First-principles data

Calculations on Mg2Si (Fm-3m) with PBEsol yield a volume of 21.1 Å³ per atom. As measured, it has a volume of 21.22 Å³/atom (diffraction).

Calculations on rhombohedral ReSSe (R3m, No. 160) with PBE+D3(BJ) yield a formation energy of -0.25 eV per atom.

With SevenNet-l3i5 (machine-learned potential), we obtain for tetragonal MgLa₂GeO₆ (P4/mmm, No. 123) a shear modulus (Hill average) of 90.97 GPa, a Young's modulus (Hill average) of 230.0 GPa, an elastic constant C11 of 292.1 GPa, an elastic constant C12 of 93.92 GPa, an elastic constant C13 of 101.4 GPa and an elastic constant C33 of 285.7 GPa.

Calculations on Sc2InN3 (I4/mmm) (-2.25% uniaxial strain along [001]) with SevenNet-0 (machine-learned potential) yield a lowest optical phonon at the zone centre (negative if imaginary) of 140.6 cm⁻¹.

With r²SCAN, we obtain for trigonal BaP₂V₂O₈ (P3̄, No. 147) a largest spin moment on one atom of 2.630 μB.

Calculations on monoclinic Mo₄SSeTe₆ (Pm, No. 6) (+1.5% [010] uniaxial strain) with rev-vdW-DF2 yield a longest distance from S to its first shell of neighbours of 2.451 Å and a mean transverse strain of -0.331 %.

Calculations on tetragonal LiNaO (P4/nmm, No. 129) (biaxially strained by -2.4% in the (001) plane) with PBEsol yield a lowest optical phonon at the zone centre (negative if imaginary) of 198.3 cm⁻¹ and a mean electronic relative permittivity of 2.963.

With PBE, we obtain for ZrTi3Si4 (Pm) (+1.2% biaxial strain in the (100) plane) a volume of 16.0 Å³ per atom.

Calculations on WMoSe3Te (P3m1) (-0.75% uniaxial strain along [1-100]) with GW (G0W0@LDA) (remark: doubtful) yield a calculated band gap of 0.63 eV.

Calculations on orthorhombic Ba₂CaZr₃O₉ (Cmmm, No. 65) with PBEsol (remark: doubtful) yield a hole mass (harmonic mean over directions) of 1.242 m_e.

With r²SCAN, we obtain for SrAl2Si2 (P-3m1) a lattice constant a of 4.187 Å, a lattice constant c of 7.444 Å, a density of 2.905 g/cm³, a mean distance to the nearest neighbour of 2.657 Å, a shortest distance from Si to its first shell of neighbours of 2.525 Å and a longest distance from Si to its first shell of neighbours of 2.577 Å. When it is measured, a = 4.183, c = 7.41 Å (single crystal, 90 K, single-crystal diffraction).

Calculations on ScOBiS2 (P4/nmm) with PBE (remark: doubtful: it includes the strain energy of another functional's geometry) yield a formation energy of -1.53 eV per atom.

Calculations on trigonal Hf₃Zr₃Al₆C₁₀ (P3̄m1, No. 164) (-3% [0001] uniaxial strain, lateral dimensions fixed) with PET-OMAD-S (machine-learned potential) yield an energy relative to the unstrained cell of 12.43 meV/atom and a uniaxial stress, positive in tension of -11.57 GPa.

Calculations on cubic Cs₂SnBr₆ (Fm3̄m, No. 225) with LDA yield a shear modulus (Hill average) of 9.73 GPa, a Young's modulus (Hill average) of 24.92 GPa, an elastic constant C11 of 27.45 GPa, an elastic constant C12 of 14.59 GPa and an elastic constant C44 of 12.85 GPa.

Calculations on hexagonal TiMoS₄ (P6̄m2, No. 187) (-0.5% [11̄00] uniaxial strain) with GFN1-xTB (tight binding) (remark: doubtful: it relaxed to a cell whose proportions differ from the given one's by over 8%) yield a volume of 17.6 Å³ per atom.

With PBEsol, we obtain for orthorhombic Sn₂PbSi₅ (Cmm2, No. 35) (biaxially strained by +1% in the (001) plane) a calculated band gap of 0.00 eV.